Within r²SCAN, InB2As3 in Cmc21 (at 16 GPa) is found to have a lattice constant a of 3.183 Å, a cell length b of 21.33 Å, a c of 5.414 Å, a density ρ of 6.527 g/cm3, a mean NN distance of 2.095 Å and a mean In-site bond distance (CN = 4) of 2.712 Å.

Within GGA-PBE, MgNi2Sn in Fm-3m, no. 225 is found to have a lattice constant a of 6.180 Å, a density ρ of 7.328 g/cm3 and a mean NN distance of 2.676 Å. In the lab, it shows a = 6.05 Å.

Within r²SCAN, Sc2InAlO6 in R3 (at 4 GPa) is found to have a lattice constant a of 5.208 Å, a c of 13.88 Å, a density ρ of 5.009 g/cm3, a mean NN distance of 1.966 Å, a shortest bond length from O to its first coordination sphere of 1.894 Å and a d_max from O to its first coordination shell of 2.266 Å.

Ca2TiVO6 in P4/mmm, no. 123 (at a pressure of 4.5 GPa) was studied in GGA-PBEsol, where its lattice constant a equals 3.769 Å, its c equals 7.556 Å, its density ρ equals 4.254 g/cm3, its mean NN distance equals 2.034 Å, its shortest bond length from Ti to its first coordination sphere equals 1.884 Å and its d_max from Ti to its first coordination shell equals 1.917 Å.

Within PBE+U, Ba2Nd2Fe4O11 in Cmmm, no. 65 is found to have a lattice constant a of 8.040 Å, a cell length b of 15.72 Å and a c of 3.945 Å.

Within GGA-PBEsol, alpha-gallium sesquioxide in R-3c, no. 167 (at a pressure of 2 GPa) is found to have a lattice constant a of 4.993 Å, a c of 13.41 Å, a density ρ of 6.452 g/cm3 and a mean NN distance of 1.926 Å. Experiment gives Ga2O3 (corundum, R-3c) at ambient pressure a = 4.982, c = 13.439 Å. Experiment gives Ga2O3 (α, R-3c) at ambient pressure a density of 6.44 g/cm³ (X-ray density).

Within GGA-PBE, thortveitite-type cadmium diarsenate (ε_biax = +0.75% in the (001) plane) is found to have a lattice constant a of 7.171 Å, a cell length b of 9.316 Å, a c of 4.916 Å, a density ρ of 5.038 g/cm3, a mean NN distance of 1.817 Å and a shortest bond length from O to its first coordination sphere of 1.706 Å. Experiment gives Cd2As2O7 (C2/m) a = 6.945, b = 9.037, c = 4.853 Å (X-ray diffraction, on the paper's own axes).

Ba2ReCrO6 in I4/mmm, no. 139 was studied in PBE+U, where its lattice constant a equals 5.712 Å and its c equals 8.098 Å.

HfVSe4 in Cmmm, no. 65 (ε_[100] = +3%, uniaxial) was studied in GGA-PBEsol, where its lattice constant a equals 8.907 Å, its cell length b equals 8.824 Å, its c equals 3.501 Å, its density ρ equals 6.581 g/cm3, its mean NN distance equals 2.498 Å and its shortest bond length from Hf to its first coordination sphere equals 2.568 Å.

PtNi3Si4 in R3 was studied in r²SCAN, where its lattice constant a equals 6.497 Å, its c equals 7.900 Å, its density ρ equals 8.341 g/cm3 and its mean NN distance equals 2.358 Å.

Pb3Ti2SnO9 in Cm (+1.5% biaxial strain in the (001) plane) was studied in GGA-PBE, where its lattice constant a equals 11.38 Å, its cell length b equals 5.554 Å, its c equals 7.275 Å, its density ρ equals 7.259 g/cm3, its mean NN distance equals 2.024 Å and its shortest bond length from O to its first coordination sphere equals 1.729 Å.

Within r²SCAN+D3(BJ), Sn2Te3S in Cm (+1.5% biaxial strain in the (010) plane) is found to have a lattice constant a of 27.18 Å, a cell length b of 3.949 Å, a c of 7.060 Å, a density ρ of 5.897 g/cm3, a mean NN distance of 2.797 Å and a shortest bond length from Te to its first coordination sphere of 2.901 Å.

Within GGA-PBEsol, LiSb3S8 in P2_1/c, no. 14 (at a pressure of 3 GPa) is found to have a lattice constant a of 7.129 Å, a cell length b of 5.580 Å, a c of 12.32 Å, a density ρ of 4.262 g/cm3, a mean NN distance of 2.437 Å and a mean S-site bond distance (CN = 3) of 2.514 Å.

Within r²SCAN+D3(BJ), WSnS4 in P-6m2, no. 187 is found to have a lattice constant a of 3.366 Å, a c of 12.28 Å, a density ρ of 5.936 g/cm3 and a mean NN distance of 2.494 Å.

ZrCuInBi in P4/nmm, no. 129 (ε_biax = -1% in the (001) plane) was studied in GGA-PBE, where its lattice constant a equals 4.131 Å, its c equals 9.926 Å, its density ρ equals 9.382 g/cm3, its mean NN distance equals 2.872 Å, its shortest bond length from Bi to its first coordination sphere equals 2.784 Å and its d_max from Bi to its first coordination shell equals 2.999 Å.

ZnAl2CGe in P3m1, no. 156 (at a pressure of 4 GPa) was studied in GGA-PBE (remark: doubtful), where its lattice constant a equals 3.349 Å, its c equals 8.037 Å, its density ρ equals 4.339 g/cm3, its mean NN distance equals 2.238 Å, its shortest bond length from Ge to its first coordination sphere equals 2.648 Å and its d_max from Ge to its first coordination shell equals 2.677 Å.

Ge2SSe in Pmn21 was studied in rVV10, where its lattice constant a equals 3.834 Å, its cell length b equals 10.99 Å, its c equals 4.478 Å, its density ρ equals 4.512 g/cm3, its mean NN distance equals 2.540 Å and its shortest bond length from S to its first coordination sphere equals 2.475 Å.

IrAgGa6 in P-6m2, no. 187 (at a pressure of 2 GPa) was studied in GGA-PBEsol, where its lattice constant a equals 4.399 Å, its c equals 8.034 Å, its density ρ equals 8.860 g/cm3, its mean NN distance equals 2.577 Å, its shortest bond length from Ir to its first coordination sphere equals 2.540 Å and its d_max from Ir to its first coordination shell equals 2.868 Å.

Within GGA-PBEsol, YBCO (YBa2Cu3O7) (-1.5% biaxial strain in the (010) plane) is found to have a lattice constant a of 3.730 Å, a cell length b of 3.917 Å, a c of 11.33 Å, a density ρ of 6.683 g/cm3, a mean NN distance of 2.062 Å and a shortest bond length from Y to its first coordination sphere of 2.347 Å. In the lab, YBa2Cu3O7 (Pmmm) shows a = 3.819, b = 3.883, c = 11.669 Å (295 K, on the paper's own axes). In the lab, unstrained YBa2Cu3O7 (Pmmm) shows a density of 6.38 g/cm³ (theoretical (fully dense) density).

Cd2ZnSe2Te in Immm, no. 71 was studied in GGA-PBEsol, where its lattice constant a equals 3.935 Å, its cell length b equals 5.642 Å, its c equals 12.15 Å, its density ρ equals 7.090 g/cm3 and its mean NN distance equals 2.758 Å.

Ta2NbC3 in P-3m1, no. 164 was studied in r²SCAN, where its lattice constant a equals 3.158 Å, its c equals 7.749 Å, its density ρ equals 12.18 g/cm3 and its mean NN distance equals 2.226 Å.

Within GGA-PBEsol, TaNbSi2 in R-3m (at 10 GPa) is found to have a lattice constant a of 3.544 Å, a c of 17.34 Å, a density ρ of 8.719 g/cm3, a mean NN distance of 2.504 Å, a shortest bond length from Si to its first coordination sphere of 2.504 Å and a d_max from Si to its first coordination shell of 2.506 Å.

Li2TaNbO6 in Amm2, no. 38 (ε_biax = +0.75% in the (100) plane) was studied in GGA-PBEsol, where its lattice constant a equals 5.607 Å, its cell length b equals 6.611 Å, its c equals 7.596 Å, its density ρ equals 4.526 g/cm3, its mean NN distance equals 1.900 Å and its shortest bond length from Nb to its first coordination sphere equals 1.779 Å.

TiNbGa2 in Pmmm (-1.5% biaxial strain in the (001) plane) was studied in LDA, where its lattice constant a equals 2.746 Å, its cell length b equals 3.862 Å, its c equals 5.609 Å, its density ρ equals 7.824 g/cm3, its mean NN distance equals 2.736 Å and its shortest bond length from Ga to its first coordination sphere equals 2.731 Å.